Q: What does DFT (r2SCAN) give for BiIrO4 (space group C2/c, #15)?
A: The E_form is -1.03 eV/atom.

Task: estimate the DFT-PBEsol result for Sc4GeTe3 (space group Cmmm, #65).
Answer: net spin moment 0.00 μB/atom

Q: What does DFT (r2SCAN) give for the (0001) surface of SrNi3Ge2 (space group P63/mmc) (no spin)?
A: The γ_surf is 1.19 J/m^2.

Task: estimate the r²SCAN+rVV10 result for BiScSe3 (space group P21/m, #11).
Answer: compression modulus 38 GPa

Q: What does Boltzmann equation in r²SCAN give for Zn2AsI (space group I-42d, #122)?
A: The r2SCAN BTE coherent share of κ_lat at room temperature is 20.36 %, the lattice thermal conductivity anisotropy ratio κ_max/κ_min at room temperature (BTE, r2SCAN) is 1.18, the smallest eigenvalue of the κ_L tensor at room temperature (r2SCAN-BTE) is 0.83 W/(m·K), the r2SCAN BTE mode-averaged phonon linewidth normalized by frequency at room temperature is 5.78 % and the lattice thermal conductivity (κ_xx + κ_yy + κ_zz)/3 at room temperature (r2SCAN, BTE) is 0.88 W/(m·K).

Task: estimate the r²SCAN+rVV10 result for pilsenite (Bi4Te3).
Answer: calculated density 8.35 g/cm³, energy relative to the most stable decomposition products -8 meV atom⁻¹, E_coh 2.73 eV/atom and Fermi-level density of states 0.02 per eV per atom
Experiment gives it a density of 8.45 g/cm³ (pilsenite).

Task: estimate the r²SCAN, harmonic result for SrCu2As2 (space group I4/mmm, #139).
Answer: lowest zone-centre optical mode frequency calculated with r2SCAN (negative if imaginary) -42 cm-1, ω_max(Γ) (r2SCAN, no LO-TO splitting) 190 cm-1, ω_min at cell-doubling q-points (r2SCAN, negative if imaginary) -44 cm-1, largest imaginary phonon frequency (r2SCAN, given as negative, 0 if none) -44 cm-1 and upper limit of the r2SCAN phonon spectrum 195 cm-1

Task: estimate the DFT (r2SCAN) result for CuAsTe (space group Pnma, #62).
Answer: ratio of the second-largest to the largest principal plasma energy 0.93, total solar absorptance of a smooth, flat surface 59 %, light transmittance τ_v of a layer of thickness 200 nm under daylight illumination 0.00 %, plasmonic figure of merit −ε′/ε″ at 555 nm 0.00, R(555 nm) 40 % and variation of reflectance R with polarisation at 555 nm 2 points

Q: What does DFT (r2SCAN) give for the (131) surface of Nb5Ge (space group Cmmm)?
A: The γ_surf is 2.07 J/m^2.

Task: estimate the DFT (r2SCAN) result for GePN3 (space group P21, #4).
Answer: calculated density 4.05 g/cm³, energy relative to the most stable decomposition products 24 meV atom⁻¹ and E_coh 4.60 eV/atom

Q: What does DFT (r2SCAN) give for Zr3Fe2Si3 (space group Cmcm, #63)?
A: The C* is 2, the L* colour parameter is 74.7, the red–green coordinate a* is 0.00, the CIELAB b* is 2, the lowest of the three principal plasma energies is 1.48 eV and the ratio of the second-largest to the largest principal plasma energy is 0.95.

Task: estimate the DFT (r2SCAN) result for a (001) slab of AgCuCdSiS4 (space group I-4, #82) (remark: may be polar).
Answer: γ_surf 1.15 J/m^2

Task: estimate the AMSET without the carriers' screening of phonons (r²SCAN's bands fitted to HSE06's, with spin-orbit coupling) result for Ca3PbSe4 (space group Pmmm, #47).
Answer: μ_e (AMSET, 600 K) 21 cm² V⁻¹ s⁻¹, AMSET power factor at 600 K and optimal electron doping 19.4 μW/(cm K²), Seebeck coefficient calculated with AMSET at 600 K and an electron concentration of 10¹⁹ cm⁻³ -424 μV K⁻¹, peak n-type ZT at 600 K with an assumed lattice thermal conductivity 0.76, electron mobility μ_e at 600 K along the second-highest-mobility axis (AMSET) 3 cm² V⁻¹ s⁻¹ and polar optical phonon scattering rate of electrons in the pure crystal at 600 K 263.1 per ps

Q: What does the bands' velocities (r²SCAN, with PBEsol's spin-orbit correction) give for HfAu (space group P4/nmm, #129)?
A: The Drude plasma frequency from r2SCAN, SOC-corrected where applicable is 4.30 eV.

Task: estimate the r²SCAN+rVV10 result for RbTlGeS3 (space group C2/m, #12).
Answer: electron density-of-states effective mass 1.67 m₀, hole density-of-states effective mass 2.65 m₀, minimum energy separation to the next conduction band for states near the CBM 0.91 eV, effective electron mass m_n* in the direction of lowest mass 0.79 m₀, heaviest principal electron mass 2.44 m₀ and energy of the lowest opposite-spin conduction state above the conduction band minimum 0.00 eV

Q: What does DFT (r2SCAN) give for a (120) slab of Ca5Al2Bi6 (space group Pbam, #55)?
A: The γ_surf is 0.41 J/m^2.

Task: estimate the DD-RSH-CAM with spin-orbit coupling result for Ra2Sc2O5 (space group Pbam, #55).
Answer: theoretical excess of the smallest direct bandgap over the fundamental bandgap at the DD-RSH-CAM level 0.20 eV

Q: What does r²SCAN+U give for Ni4Nb2O9 (space group P-3c1, #165)?
A: The compression modulus is 188 GPa.

Task: estimate the DFT (r2SCAN) result for In3GaSb4 (space group P-43m).
Answer: r2SCAN electron-phonon coupling constant λ at a doping of 0.1 electrons per atom 0.73, logarithmic average phonon frequency ω_log at a doping of 0.1 electrons per atom in r2SCAN 5.3 meV, superconducting T_c from an anisotropic r2SCAN calculation with 0.1 extra electrons/atom 2.2 K and SC transition temperature (r2SCAN, electron-doped, 0.1 e⁻/atom) 2.1 K

Task: estimate the DFT (r2SCAN) result for In4AsP3 (space group Amm2).
Answer: calculated density 4.93 g/cm³, energy relative to the most stable decomposition products 5 meV atom⁻¹ and E_coh 3.20 eV/atom

Task: estimate the an optimally tuned hybrid (PBE-based, with a spin-orbit correction) result for Ge(TeO3)2 (space group P21/c, #14).
Answer: theoretical E_g,dir − E_g,fund (OT hybrid functional) 0.08 eV

Task: estimate the hybrid DFT (HSE06) result for Bi2Te3O8(TeO3) (space group P21/c).
Answer: theoretical energy band gap 4.06 eV

Q: What does DFT (r2SCAN) give for a (001) slab of RbAlP (space group C2/m, #12)?
A: The ionisation energy is 1.07 eV.

Q: What does hybrid DFT (HSE06) give for SrSn3O4 (space group P-62c)?
A: The net spin moment is 0.00 μB/atom.

Task: estimate the DFT (r2SCAN) result for Na3BiO4 (space group P2/c, #13).
Answer: calculated density 5.48 g/cm³, energy relative to the most stable decomposition products -73 meV atom⁻¹ and E_coh 3.64 eV/atom

Q: What does DFT (r2SCAN) give for MgAl2O4 spinel (temperature: 300)?
A: The phonon thermal conductivity along the c axis at room temperature from r2SCAN Boltzmann transport calculations is 35.79 W/(m·K).
Experiment gives MgAl2O4 (Fd-3m) a thermal conductivity of 23 W/(m K) (single crystal, 303 K, digitized by NIST from a figure with several data sets).

Task: estimate the Meep, on r²SCAN result for MgV2O5 (space group Cmcm, #63) (gap: own, wavelength: 248, period: 100, width: 30, height: 150).
Answer: wire-grid polarizer extinction ratio at 248 nm 13.7 dB and wire-grid polarizer transmittance at 248 nm 62 %

Task: estimate the r²SCAN+U result for Li5Fe3Sb2O10 (space group P1, #1).
Answer: compression modulus 88 GPa

Task: estimate the DFT (r2SCAN) result for Au5ZnGa (space group Cmcm, #63).
Answer: E_form -0.13 eV/atom

Task: estimate the DFT (r2SCAN) result for CuAu-ordered CuInS2.
Answer: E_form -0.64 eV/atom
Experimentally, CuInS2 (I-42d) has a formation enthalpy of -221.7 kJ/mol.

Q: What does r²SCAN+rVV10 give for Zn4TeSe3 (space group R3m, #160)?
A: The E_form is -0.73 eV/atom.

Q: What does r²SCAN+rVV10 give for HgGaAlSe4 (space group I-4, #82)?
A: The κ_ph,a (300 K, r2SCAN BTE) is 2.15 W/(m·K), the lattice thermal conductivity along the b axis at room temperature (BTE, r2SCAN) is 2.15 W/(m·K), the phonon thermal conductivity along the c axis at room temperature from r2SCAN Boltzmann transport calculations is 2.10 W/(m·K), the mean free path above which phonons carry half of the heat at room temperature (Boltzmann transport, r²SCAN) is 78.6 nm, the average lattice thermal conductivity κ_L at room temperature without isotope scattering (Boltzmann transport equation, r2SCAN) is 2.16 W/(m·K) and the proportion of heat-carrying phonon scattering due to four-phonon interactions in an r2SCAN BTE calculation at room temperature is 15.0 %.